First-principles data

Measurements on CoTa2O6 (P42/mnm) find a static permittivity of 29 (microwave dielectric measurement).
Task: estimate the r2SCAN+rVV10, with HSE06's ε∞ result for CoTa2O6 (P42/mnm).
Answer: static dielectric constant 30.1

Experimentally, RbI (Fm-3m) has a static permittivity of 4.955 (300 K).
Task: estimate the RPBE result for rock-salt RbI (#225).
Answer: static dielectric constant 6.9

In the lab, MgS (Fm-3m) shows a static permittivity of 11 (rock salt).
Task: estimate the r2SCAN0 result for rock-salt MgS.
Answer: static dielectric constant 14.2

As measured, CuB2O4 (I-42d) has a static permittivity of 5.3 (tetragonal, ceramic, 293 K, terahertz time domain spectroscopy).
Q: What does HSE06 give for tetragonal CuB2O4 (#122)?
A: The static dielectric constant is 5.8.